In3AlP2Sb2 (P3m1, no. 156), +0.5% equibiaxial strain in (10-10); LAK; elastic strain energy: 0.252 meV per atom; mean in-plane stress (negative in compression): 0.449 GPa
MnFe5PtCo (Amm2, no. 38), at a pressure of 5 GPa; GGA-PBEsol; a: 2.817 Å; b lattice parameter: 8.096 Å; c: 8.087 Å; density: 10.59 g/cm³; avg. NN distance rNN: 2.421 Å; min. Mn–1NN distance: 2.398 Å
C10H6Cl6N2O2 (P-1, no. 2); HSE06+D3(BJ); effective mass of electrons: 1.26 m0
Au2AgSn4 (R-3m); HSE06 hybrid DFT; density of electronic states g(E) within roughly 0.2 eV on either side of the Fermi level: 0.364 states/eV per atom
InGaO3 (P6_1, no. 169); HSE06 hybrid DFT; calculated Eg (direct): 3.623 eV [measured: InGaO3 (β-Ga2O3 type, C2/m): band gap = 3.3 eV (approximate)]
BaMn2Sn2 (I4/mmm, no. 139); r2SCAN meta-GGA; density of electronic states g(E) within roughly 0.2 eV on either side of the Fermi level: 0.221 states/eV per atom; maximum local spin moment: 4.259 μ_B
Y3Sc3Al2N8 (R3m); r2SCAN meta-GGA; cell volume per atom: 12 Å³/atom
La2Ag3Pd (Pmm2, no. 25); HSE06 hybrid DFT; calculated electronic band gap: 0.0 eV
C18H8N4O2 (C2/m, no. 12); r2SCAN+D3(BJ); a: 10.35 Å; b lattice parameter: 15.96 Å; c: 3.719 Å; density: 1.693 g/cm³; avg. NN distance rNN: 1.201 Å; ∠(a, c) of the conventional cell: 94.12 deg [measured: a = 10.591, b = 16.035, c = 3.802 Å (296 K, X-ray diffraction, on the paper's own axes)]
WOs3P6Sb2 (Cm, no. 8), in the unit cell of WMo3P6Sb2; HSE06 hybrid DFT; calculated electronic band gap: 0.0 eV
NbCoGe (Pnma); r2SCAN meta-GGA; cell volume per atom: 14 Å³/atom
Hg2Al2SeTe3 (C2); r2SCAN meta-GGA; average of the 4 shortest interatomic distances from the Hg site: 3.105 Å